First-principles data

Q: What does Boltzmann equation in PET-OMat (on a structure that the potential relaxed and DFT didn't) give for AcI3 [P63/m] (temperature: 300)?
A: The Tr(κL)/3 at 300 K (BTE, ML interatomic potential) is 0.70 W/(m K), the κL along the highest-κL direction (BTE, MLIP, 300 K) is 1.00 W/(m K), the min. principal κL (300 K, BTE, MLIP) is 0.50 W/(m K), the ratio of maximum to minimum directional lattice thermal conductivity at 300 K from the Boltzmann transport equation with a machine learning interatomic potential is 2.08, the κL,avg (300 K, isotopically pure, BTE, MLIP) is 0.70 W/(m K) and the mode-averaged relative phonon linewidth ⟨Γ/ω⟩ (MLFF + BTE, 300 K) is 3.4 %.

Task: estimate the Boltzmann equation in PET-MAD (on a structure that the potential relaxed and DFT didn't) result for Tl2ZrS3 [P21/m] (temperature: 300).
Answer: Tr(κL)/3 at 300 K (BTE, ML interatomic potential) 0.90 W/(m K), κL along the highest-κL direction (BTE, MLIP, 300 K) 1.70 W/(m K), κL,avg (300 K, isotopically pure, BTE, MLIP) 0.90 W/(m K), mode-averaged relative phonon linewidth ⟨Γ/ω⟩ (MLFF + BTE, 300 K) 5.2 % and phonon mean free path at 50% cumulative lattice thermal conductivity at 300 K (BTE, machine-learning potential) 5.8 nm

Q: What does Boltzmann equation in PET-MAD (on a structure that the potential relaxed and DFT didn't) give for CaLuAgTe3 [R3m] (temperature: 300)?
A: The Tr(κL)/3 at 300 K (BTE, ML interatomic potential) is 1.20 W/(m K), the κL along the highest-κL direction (BTE, MLIP, 300 K) is 1.40 W/(m K), the min. principal κL (300 K, BTE, MLIP) is 0.80 W/(m K), the ratio of maximum to minimum directional lattice thermal conductivity at 300 K from the Boltzmann transport equation with a machine learning interatomic potential is 1.84, the κL,avg (300 K, isotopically pure, BTE, MLIP) is 1.20 W/(m K) and the mode-averaged relative phonon linewidth ⟨Γ/ω⟩ (MLFF + BTE, 300 K) is 3.1 %.

Task: estimate the Boltzmann equation in PET-MAD, on a structure that the potential relaxed and DFT didn't result for Ba2BiI [R-3m] (temperature: 300).
Answer: Tr(κL)/3 at 300 K (BTE, ML interatomic potential) 0.77 W/(m K), κL along the highest-κL direction (BTE, MLIP, 300 K) 0.88 W/(m K), min. principal κL (300 K, BTE, MLIP) 0.55 W/(m K), ratio of maximum to minimum directional lattice thermal conductivity at 300 K from the Boltzmann transport equation with a machine learning interatomic potential 1.60, κL,avg (300 K, isotopically pure, BTE, MLIP) 0.77 W/(m K) and mode-averaged relative phonon linewidth ⟨Γ/ω⟩ (MLFF + BTE, 300 K) 3.7 %

Task: estimate the Boltzmann equation in PET-MAD, on a structure that the potential relaxed and DFT didn't result for Ca2LaNbO6 [P21] (temperature: 300).
Answer: Tr(κL)/3 at 300 K (BTE, ML interatomic potential) 1.69 W/(m K), κL along the highest-κL direction (BTE, MLIP, 300 K) 1.94 W/(m K), min. principal κL (300 K, BTE, MLIP) 1.45 W/(m K), ratio of maximum to minimum directional lattice thermal conductivity at 300 K from the Boltzmann transport equation with a machine learning interatomic potential 1.34, κL,avg (300 K, isotopically pure, BTE, MLIP) 1.69 W/(m K) and mode-averaged relative phonon linewidth ⟨Γ/ω⟩ (MLFF + BTE, 300 K) 4.6 %

Q: What does Boltzmann equation in PET-MAD (on a structure that the potential relaxed and DFT didn't) give for α-As2Te3 [C2/m] (temperature: 300)?
A: The Tr(κL)/3 at 300 K (BTE, ML interatomic potential) is 1.30 W/(m K), the κL along the highest-κL direction (BTE, MLIP, 300 K) is 3.00 W/(m K), the min. principal κL (300 K, BTE, MLIP) is 0.40 W/(m K), the ratio of maximum to minimum directional lattice thermal conductivity at 300 K from the Boltzmann transport equation with a machine learning interatomic potential is 7.83, the κL,avg (300 K, isotopically pure, BTE, MLIP) is 1.30 W/(m K) and the mode-averaged relative phonon linewidth ⟨Γ/ω⟩ (MLFF + BTE, 300 K) is 2.2 %.
Measurements on As2Te3 (C2/m) find a thermal conductivity of 0.025 W/(cm K) (300 K, lattice part).

Task: estimate the Boltzmann equation in PET-MAD, on a structure that the potential relaxed and DFT didn't result for TlPO4 [Cmcm] (temperature: 300).
Answer: Tr(κL)/3 at 300 K (BTE, ML interatomic potential) 2.82 W/(m K), κL along the highest-κL direction (BTE, MLIP, 300 K) 3.63 W/(m K), min. principal κL (300 K, BTE, MLIP) 1.85 W/(m K), ratio of maximum to minimum directional lattice thermal conductivity at 300 K from the Boltzmann transport equation with a machine learning interatomic potential 1.96, κL,avg (300 K, isotopically pure, BTE, MLIP) 2.82 W/(m K) and mode-averaged relative phonon linewidth ⟨Γ/ω⟩ (MLFF + BTE, 300 K) 3.7 %

Task: estimate the Boltzmann equation in PET-MAD, on a structure that the potential relaxed and DFT didn't result for YAP (YAlO3) (temperature: 300).
Answer: Tr(κL)/3 at 300 K (BTE, ML interatomic potential) 10.01 W/(m K), κL,avg (300 K, isotopically pure, BTE, MLIP) 10.01 W/(m K), mode-averaged relative phonon linewidth ⟨Γ/ω⟩ (MLFF + BTE, 300 K) 1.5 %, MLIP-BTE fraction of phonon thermal conductivity arising from intermode tunneling at 300 K 6 %, MLIP-BTE ratio of four-phonon to total scattering for heat-conducting modes at T = 300 K 3 % and phonon mean free path at 50% cumulative lattice thermal conductivity at 300 K (BTE, machine-learning potential) 47.2 nm
In experiments on it, the thermal conductivity is 11 W/(m K) (orthorhombic).

Task: estimate the Boltzmann equation in PET-MAD, on a structure that the potential relaxed and DFT didn't result for KAu2SbP2 [C2/c] (temperature: 300).
Answer: Tr(κL)/3 at 300 K (BTE, ML interatomic potential) 0.96 W/(m K), κL along the highest-κL direction (BTE, MLIP, 300 K) 1.49 W/(m K), min. principal κL (300 K, BTE, MLIP) 0.49 W/(m K), ratio of maximum to minimum directional lattice thermal conductivity at 300 K from the Boltzmann transport equation with a machine learning interatomic potential 3.04, κL,avg (300 K, isotopically pure, BTE, MLIP) 0.97 W/(m K) and mode-averaged relative phonon linewidth ⟨Γ/ω⟩ (MLFF + BTE, 300 K) 4.2 %

Task: estimate the Boltzmann equation in PET-MAD (on a structure that the potential relaxed and DFT didn't) result for CsLaHf2S6 [C2/m] (temperature: 300).
Answer: Tr(κL)/3 at 300 K (BTE, ML interatomic potential) 1.20 W/(m K), κL along the highest-κL direction (BTE, MLIP, 300 K) 1.70 W/(m K), min. principal κL (300 K, BTE, MLIP) 0.40 W/(m K), ratio of maximum to minimum directional lattice thermal conductivity at 300 K from the Boltzmann transport equation with a machine learning interatomic potential 4.23, κL,avg (300 K, isotopically pure, BTE, MLIP) 1.20 W/(m K) and mode-averaged relative phonon linewidth ⟨Γ/ω⟩ (MLFF + BTE, 300 K) 4.6 %

Task: estimate the Boltzmann equation in PET-MAD, on a structure that the potential relaxed and DFT didn't result for TlYTe2 [R-3m] (temperature: 300).
Answer: Tr(κL)/3 at 300 K (BTE, ML interatomic potential) 1.01 W/(m K), κL along the highest-κL direction (BTE, MLIP, 300 K) 1.11 W/(m K), min. principal κL (300 K, BTE, MLIP) 0.81 W/(m K), ratio of maximum to minimum directional lattice thermal conductivity at 300 K from the Boltzmann transport equation with a machine learning interatomic potential 1.36, κL,avg (300 K, isotopically pure, BTE, MLIP) 1.01 W/(m K) and mode-averaged relative phonon linewidth ⟨Γ/ω⟩ (MLFF + BTE, 300 K) 3.6 %

Task: estimate the Boltzmann equation in PET-MAD, on a structure that the potential relaxed and DFT didn't result for GaAsO3 [P6322] (temperature: 300).
Answer: Tr(κL)/3 at 300 K (BTE, ML interatomic potential) 11.70 W/(m K), κL along the highest-κL direction (BTE, MLIP, 300 K) 16.97 W/(m K), min. principal κL (300 K, BTE, MLIP) 1.17 W/(m K), ratio of maximum to minimum directional lattice thermal conductivity at 300 K from the Boltzmann transport equation with a machine learning interatomic potential 14.44, κL,avg (300 K, isotopically pure, BTE, MLIP) 11.82 W/(m K) and mode-averaged relative phonon linewidth ⟨Γ/ω⟩ (MLFF + BTE, 300 K) 1.8 %

Q: What does Boltzmann equation in PET-MAD (on a structure that the potential relaxed and DFT didn't) give for Mg2PbP2 [P-3m1] (temperature: 300)?
A: The Tr(κL)/3 at 300 K (BTE, ML interatomic potential) is 1.10 W/(m K), the κL along the highest-κL direction (BTE, MLIP, 300 K) is 1.20 W/(m K), the min. principal κL (300 K, BTE, MLIP) is 0.70 W/(m K), the ratio of maximum to minimum directional lattice thermal conductivity at 300 K from the Boltzmann transport equation with a machine learning interatomic potential is 1.69, the κL,avg (300 K, isotopically pure, BTE, MLIP) is 1.10 W/(m K) and the mode-averaged relative phonon linewidth ⟨Γ/ω⟩ (MLFF + BTE, 300 K) is 6.1 %.

Task: estimate the Boltzmann equation in PET-MAD, on a structure that the potential relaxed and DFT didn't result for FeSe2 [Pa-3] (temperature: 300).
Answer: Tr(κL)/3 at 300 K (BTE, ML interatomic potential) 23.22 W/(m K), κL along the highest-κL direction (BTE, MLIP, 300 K) 23.22 W/(m K), min. principal κL (300 K, BTE, MLIP) 23.22 W/(m K), ratio of maximum to minimum directional lattice thermal conductivity at 300 K from the Boltzmann transport equation with a machine learning interatomic potential 1.00, κL,avg (300 K, isotopically pure, BTE, MLIP) 28.09 W/(m K) and mode-averaged relative phonon linewidth ⟨Γ/ω⟩ (MLFF + BTE, 300 K) 0.2 %
As measured, FeSe2 (Pnnm) has a thermal conductivity of 7.96 W/(m K) (polycrystal, 99.7% dense, 300 K, less the electrons' part, laser flash).